CsLi<sub>2</sub>RbSSe in Amm2, no. 38
functional: HSE06
volume: 35.7 Å³ per atom

AlAs<sub>5</sub>BGa<sub>3</sub> in R3m, no. 160
functional: r²SCAN+SOC
volume: 21.0 Å³ per atom

Pt<sub>3</sub>S<sub>4</sub>Se<sub>4</sub>Zr in P3m1, no. 156, P = 1 GPa
functional: r²SCAN+D3(BJ)
density of states within about 0.4 eV of the Fermi level: 0.135 states/eV per atom

ordered Ga<sub>0.4</sub>Al<sub>0.6</sub>P in Cm, no. 8, ε_[100] = +0.75%, uniaxial
functional: HSE06
onset of strong absorption (10 per μm): 3.813 eV
reflectance at 589 nm: 25.04 %
refractive index at 589 nm: 3.003
extinction coefficient at 589 nm: 0.000
refractive index at 193 nm: 2.260
extinction coefficient at 193 nm: 3.097

PPd<sub>3</sub>Pt in C2/m, no. 12, +2% biaxial strain parallel to (001)
functional: PBEsol
calculated band gap: 0.00 eV

W2TiS5Te in Cm, -0.5% biaxial strain in the (001) plane
functional: HSE06+D3
calculated band gap: 0.77 eV

F<sub>5</sub>Pb<sub>2</sub>Tl in I4/mmm, no. 139
functional: LDA
elastic constant C13: 15.07 GPa
elastic constant C33: 46.83 GPa
elastic constant C44: 6.22 GPa
Poisson's ratio (Hill average): 0.351

SiGe5O12 in Cm, at 6 GPa
functional: GW (G0W0 from HSE06)
calculated smallest direct gap: 7.355 eV

LaPt<sub>3</sub>RhRu in Imma, no. 74
functional: r2SCAN
formation energy: -0.57 eV per atom

Al<sub>2</sub>Co<sub>3</sub>NiPtTi<sub>3</sub> in Cm, no. 8
functional: PBEsol
density of states within about 0.2 eV of the Fermi level: 0.713 states/eV per atom
spin polarisation near the Fermi level: 6.45 %
largest spin moment on one atom: 0.697 μB

Sc3InO6 in R3
functional: PBEsol
median energy of the optical transitions: 7.646 eV

In<sub>2</sub>NSc<sub>6</sub> in Fm-3m, no. 225, +3% biaxial strain parallel to (111)
functional: rSCAN
calculated band gap: 0.00 eV

Ag<sub>2</sub>GeO<sub>4</sub>Pb in I222, no. 23, P = 4 GPa
functional: SevenNet-0 (machine-learned potential)
volume: 14.6 Å³ per atom

C<sub>3</sub>Ge<sub>3</sub>Sn<sub>4</sub> in R3m, no. 160
functional: PET-MAD-S 1.6 (machine-learned potential)
volume: 19.3 Å³ per atom

Ba2IrPtO6 in Fm-3m
functional: PBEsol
volume: 13.2 Å³ per atom

Cs<sub>2</sub>I<sub>5</sub>Sc in P4/mmm, no. 123, ε_[001] = -1.5%, uniaxial
functional: LAK
volume: 50.4 Å³ per atom

vacancy-ordered double perovskite Br<sub>6</sub>Rb<sub>2</sub>Se in Fm-3m, no. 225
functional: r2SCAN
shear modulus (Hill average): 7.67 GPa
Young's modulus (Hill average): 19.52 GPa
elastic constant C11: 21.56 GPa
elastic constant C12: 10.59 GPa
elastic constant C44: 9.61 GPa

Ca2CdPBi in Cmc21, -0.75% uniaxial strain along [100]
functional: HSE06
longest distance from Cd to its first shell of neighbours: 2.857 Å
mean transverse strain: 0.203 %

Au5Sn in R32, +4.5% shear strain between [0001] and [1-100]
functional: PBEsol+D3
density of states within about 0.2 eV of the Fermi level: 0.283 states/eV per atom

C<sub>8</sub>H<sub>6</sub>O<sub>2</sub> in P2<sub>1</sub>/c, no. 14
functional: TM
calculated band gap: 2.82 eV

Nb7Mo in P4/mmm
functional: GFN1-xTB (tight binding)
volume: 18.6 Å³ per atom

Bi<sub>2</sub>Se<sub>3</sub> in P2<sub>1</sub>/m, no. 11
functional: GFN1-xTB (tight binding)
volume: 27.7 Å³ per atom
measured: Bi2Se3 (R-3m): volume 28.38 Å³/atom (diffraction)

S<sub>3</sub>SrV in Pm-3m, no. 221, lattice parameters set to SrSiS<sub>3</sub> values
functional: r2SCAN
mean distance to the nearest neighbour: 2.520 Å
mean distance from the V site to its 6 nearest neighbours: 2.328 Å

Co<sub>2</sub>Fe<sub>5</sub>Ni in Cmm2, no. 35
functional: PBEsol
longest distance from Fe to its first shell of neighbours: 2.437 Å

MnNa<sub>2</sub>S<sub>4</sub>Sn in I-4, no. 82, lattice parameters set to Na<sub>2</sub>MnSnSe<sub>4</sub> values
functional: vdW-DF-cx
largest spin moment on one atom: 4.430 μB

AlIn<sub>4</sub>P<sub>4</sub>Sb in R3m, no. 160, ε_[0001] = -0.5%, uniaxial
functional: r2SCAN
volume: 26.2 Å³ per atom

O<sub>4</sub>SnTi in I-4m2, no. 119
functional: MACE-MPA-0 (machine-learned potential)
volume: 13.0 Å³ per atom

Nb2TaV2Al in C2/m, +4.5% shear strain between [001] and [010]
functional: r2SCAN
density of states within about 0.2 eV of the Fermi level: 0.924 states/eV per atom
energy relative to the unstrained cell: 7.257 meV/atom
shear stress: 3.196 GPa

HfN<sub>8</sub>O<sub>4</sub>Zr<sub>7</sub> in Imm2, no. 44
functional: mTASK
calculated smallest direct gap: 2.615 eV

Si2H2Cl4 in P21/c
functional: r²SCAN+rVV10
volume: 22.6 Å³ per atom

tetragonal Sr2Ca2SiGe in #115, at 4.5 GPa
functional: PBEsol
calculated band gap: 0.15 eV

Ca<sub>3</sub>Ga<sub>3</sub>O<sub>14</sub>SbSi<sub>2</sub> in P321, no. 150
functional: TM
remark: doubtful: it includes the strain energy of another functional's geometry
formation energy: -2.57 eV per atom